Computed values

Li2PtC2 (lithium platinum carbide) [P-3m1] was studied in GGA-PBE, where its V/N equals 13.6 Å^3/atom. Within GGA-PBE, La4BiSb3 [Pm-3m] (-0.75% uniaxial strain along [001]) is found to have a V/N of 35.3 Å^3/atom. Within PET-OMAD-S (machine-learned potential), ferroelectric orthorhombic ZrO2 (+2.4% axial strain in the [001] direction) is found to have a V/N of 11.4 Å^3/atom. Experimentally, unstrained ZrO2 (Pca21) has a volume of 11.28 Å³/atom (diffraction). AlN [F-43m] was studied in MEAM (force field), where its V/N equals 10.4 Å^3/atom. As measured, AlN (P63mc) has a volume of 10.43 Å³/atom (diffraction). Within MACE-MPA-0 (machine-learned potential), La2FeAlO6 (lanthanum iron aluminum oxide) [I4/m] is found to have a V/N of 11.8 Å^3/atom. Within PET-OMAD-S (machine-learned potential), InGaZnO4 (indium gallium zinc oxide) [R3m] ((0001) plane strained biaxially by -1.5%) is found to have a V/N of 11.5 Å^3/atom. Co5Pd2SiGe3 [P-6m2] (external pressure of 6 GPa) was studied in r²SCAN (remark: doubtful), where its V/N equals 13.1 Å^3/atom. NiSi2 [Fm-3m] (+1% biaxial strain in the (001) plane) was studied in GGA-PBEsol, where its V/N equals 13.2 Å^3/atom. Experiment gives unstrained NiSi2 (Fm-3m) a volume of 13.17 Å³/atom (diffraction).